gamma-copper(I) bromide (F-43m); HSEsol; calculated E<sub>gap</sub>: 2.05 eV; vs expt.: band gap = 3.07 eV (1.6 K)
Hf<sub>3</sub>Sb (Pm-3m); HISS; calculated E<sub>gap</sub>: 0.00 eV
Lu2TaNbSe8 (P2); HSE06; calculated E<sub>gap</sub>: 0.97 eV
PtSe2I6 (P-1), on the lattice of PtSe2Br6; r2SCANh; calculated E<sub>gap</sub>: 1.15 eV
LaRh<sub>2</sub>Si<sub>2</sub>C (I4/mmm), on the lattice of LaRh2Si2N; r2SCAN+SOC; calculated E<sub>gap</sub>: 0.00 eV
ZnGeO3 (R-3), on the lattice of ZnHfO3; evGW@r2SCAN; calculated E<sub>gap</sub>: 3.14 eV
MgZn7O8 (P3m1); HSE06; calculated E<sub>gap</sub>: 2.80 eV
bromine monochloride (Cmcm); PBE0; calculated E<sub>gap</sub>: 3.95 eV
α-PbBiVO<sub>5</sub>, at 7.5 GPa; PBEsol; calculated E<sub>gap</sub>: 2.44 eV
8H-silicon carbide (P6<sub>3</sub>mc), at 4 GPa; HISS; calculated E<sub>gap</sub>: 3.18 eV; vs expt.: SiC (8H, P63mc) at ambient pressure: band gap = 2.86 eV (indirect, exciton gap)
GaBP2 (P3m1), -1% uniaxial strain along [1-100]; PBEsol (remark: doubtful: the gap is so narrow that the bands may be crossed or inverted); calculated E<sub>gap</sub>: 0.06 eV
BaPt<sub>4</sub>Ga (F-43m); optB86b-vdW; calculated E<sub>gap</sub>: 0.00 eV
Ga<sub>2</sub>AlAsTe<sub>3</sub> (Cm); r2SCAN; calculated E<sub>gap</sub>: 0.40 eV
AgCuZnSiSe<sub>4</sub> (I-4); HSE06; calculated E<sub>gap</sub>: 1.89 eV
Hf<sub>2</sub>GaSi<sub>3</sub> (R-3m), on the lattice of Hf2GaAl3; WC; calculated E<sub>gap</sub>: 0.00 eV
BaMg<sub>2</sub>ZnGa (I4mm); HSE06; calculated E<sub>gap</sub>: 0.00 eV